[PBEsol] Ga3AlN2P2 (space group Cm), +0.75% uniaxial strain along [010]: volume per atom = 15.2 Å³ per atom
[HSE06] BaHfN2 (space group I-42d): calculated band-gap energy = 3.13 eV [experiment: BaHfN2 (P4/nmm): band gap = 2.17 eV (polycrystal, optical absorption edge)]
[HSE06] monoclinic MgCu₂GeSe₃Te (space group Cm), keeping the MgCu₂SiSe₃Te lattice: calculated minimum direct band gap = 1.211 eV
[r2SCAN] AlPS4 (space group I-4), +1.5% biaxial strain in the (001) plane: volume per atom = 23.0 Å³ per atom [experiment: unstrained AlPS4 (P222): volume = 23.99 Å³/atom (diffraction)]
[PBEsol] monoclinic BaSr₂Au₃O₆ (space group C2/m): volume per atom = 20.4 Å³ per atom
[PET-MAD-S 1.6 (machine-learned potential)] orthorhombic CsRb₃H₄Po₄ (space group Imm2): volume per atom = 34.9 Å³ per atom
[PET-MAD-S 1.6 (machine-learned potential)] Cs2AuBr (space group R3m): isotropic shear modulus μ (Hill approximation) = 5.27 GPa, isotropic Young's modulus in the Voigt–Reuss–Hill (VRH) scheme = 13.45 GPa, elastic tensor component C11 = 14.60 GPa, elastic tensor component C12 = 7.20 GPa, elastic tensor component C13 = 7.03 GPa, elastic tensor component C33 = 19.18 GPa
[SG4] cubic TiVMoCo (space group F4̄3m): elastic Debye temperature θD = 498.7 K
[PBEsol] orthorhombic Zr₄TaAl (space group Amm2) (remark: doubtful: the cell and its end members may not have kept one structure): ΔH_mix relative to Ta₅Al (Cmmm) and Zr₅Al (Cmmm) = 51.74 meV atom⁻¹
[rVV10] orthorhombic antimony(III) selenide (space group Pnma), under biaxial strain of -3% in the (100) plane, other dimensions fixed (remark: without LO-TO splitting): highest Γ-point phonon frequency = 206 cm^-1 [experiment: unstrained Sb2Se3 (orthorhombic Pbnm, Pnma): highest zone-centre phonon = 213.3 cm⁻¹ (single crystal, Raman spectroscopy)]
[r²SCAN+D4] orthorhombic distrontium copper trioxide (Sr₂CuO₃) (space group Immm), (010) in-plane biaxial strain of +2%: average DOS within approximately ±0.2 eV of the Fermi level = 0.121 states/eV per atom
[HSE06+BSE] wolframite-type magnesium molybdate, (001) in-plane biaxial strain of -3.6%: Eb (lowest direct exciton) = 0.782 eV, spectral position of the lowest-energy bright exciton = 3.348 eV, n_BSE(589 nm) = 2.416 [experiment: unstrained MgMoO4 (C2/m): refractive index = 1.84 (powder, at 589 nm, greatest principal value, grain immersion in white light)]